HSE06 gives Ca$_{2}$MgAg in No. 65 a DOS within ~0.4 eV of E$_{F}$ of 0.649 states/eV per atom.
LDA gives Ag$_{3}$Zn$_{2}$Al in No. 65 a DOS within ~0.2 eV of E$_{F}$ of 0.212 states/eV per atom.
r2SCAN predicts that AlB2-type niobium diboride has a DOS within ~0.2 eV of E$_{F}$ of 0.339 states/eV per atom and an avg. Fermi velocity v$_{F}$ of 8.417 10⁵ m/s.
r2SCAN gives ZnTaNO$_{2}$ in No. 140 a V/N of 11.4 Å³/atom.
HSE06 predicts that Cu3Au-type MnNi$_{3}$ (-1% uniaxial strain along [001]) (remark: without LO-TO splitting) has a maximum zone-center phonon frequency (no LO-TO splitting) of 293 cm-1.
PBEsol predicts that WAlO4 in Cmmm (+2% biaxial strain in the (001) plane) (remark: without LO-TO splitting) has a maximum zone-center phonon frequency (no LO-TO splitting) of 821 cm-1.
Experimentally, BaIn2P2 (P21/m) has a volume of 26.92 Å³/atom (90 K, diffraction). LDA gives BaIn$_{2}$P$_{2}$ in No. 166 a V/N of 26.5 Å³/atom.
HSE06 gives AgScZr2 in Pmm2 (on the lattice of MgScZr2) a calculated band gap of 0.00 eV.
rVV10 predicts that V2Te in P4/nmm has a C33 of 79.94 GPa, a C44 of 11.05 GPa and a ν$_{H}$ of 0.327.
SOGGA predicts that Zr$_{4}$PdZn in No. 123 has a V/N of 19.4 Å³/atom.
Measurements on unstrained ZnO (P63mc) find a volume of 11.90 Å³/atom (298 K, diffraction). r2SCAN predicts that rock-salt zinc oxide in No. 225 (-0.5% uniaxial strain along [111]) has a V/N of 9.7 Å³/atom.
PBEsol gives Rb$_{2}$Ca$_{2}$PAs in No. 99 a formation energy from the elements of -0.82 eV atom⁻¹.
Measurements on unstrained SiC (4H, P63mc) find a band gap of 3.26 eV (below 5 K). rev-vdW-DF2 predicts that silicon carbide in No. 65 (+2.25% shear strain between [010] and [100]) has a calculated band gap of 0.00 eV.
When unstrained NbCo2Al (L2_1, Fm-3m) is measured, the saturation moment per atom is 0.338 μB. LDA predicts that Heusler NbCo$_{2}$Al (+4.5% shear strain between [001] and [110]) has a net spin moment of 0.42 μB per atom.
r2SCAN predicts that Cd2Mg2STe3 in Amm2 has a directionally averaged hole effective mass (harmonic mean) of 0.360 mₑ and a frequency of the highest optical mode at Γ in the computed cell of 285.5 cm-1.
DD-RSH-CAM predicts that In$_{3}$AlAs$_{4}$ in No. 156 (-0.75% biaxial strain in the (0001) plane) has a calculated direct band gap of 0.880 eV.
PET-OMat-S (machine-learned potential) predicts that Li$_{3}$UO$_{4}$ in No. 139 (+3% uniaxial strain along [100]) (remark: without LO-TO splitting) has a maximum zone-center phonon frequency (no LO-TO splitting) of 601 cm-1.
SevenNet-0 (machine-learned potential) predicts that CuInAl3GaSe8 in R3m has a C44 of 15.04 GPa, a ν$_{H}$ of 0.383, an isotropic aggregate V$_{P}$ of 4.303 km s⁻¹, a transverse wave speed c$_{T}$ in a polycrystalline solid of 1.877 km s⁻¹ and an elastic-constant Debye temperature T$_{D}$ of 223.2 K.
HSE06 gives Ga$_{3}$Al$_{3}$B$_{2}$P$_{8}$ in No. 160 a calculated direct band gap of 1.546 eV and a directionally averaged hole effective mass (harmonic mean) of 0.341 mₑ.
PBEsol predicts that Cs$_{2}$CaICl$_{3}$ in No. 71 (remark: doubtful) has a directionally averaged hole effective mass (harmonic mean) of 1.705 mₑ.
PET-OMat-S (machine-learned potential) predicts that Ge$_{2}$BiGaSe$_{5}$ in No. 8 has a V/N of 29.1 Å³/atom.
PET-OMAD-S+D3(BJ) (machine-learned potential) predicts that Bi$_{3}$SbSe$_{2}$Te$_{4}$ in No. 6 has a bulk elastic modulus of 45 GPa.
r2SCAN+rVV10 gives GeSbTe$_{3}$ in No. 11 (at 2 GPa) a unit-cell parameter a of 7.015 angstrom, a b of 4.062 angstrom, a c lattice constant of 10.10 angstrom, a density ρ of 6.660 g/cm^3, a mean nearest-neighbour distance of 2.863 angstrom and a min. Te–1NN distance of 2.761 angstrom.
GFN1-xTB (tight binding) predicts that palladium in No. 225 (-1.6% uniaxial strain along [111]) has a strain energy of 0.549 meV/atom and a uniaxial stress (+ tensile, − compressive) of -1.136 GPa.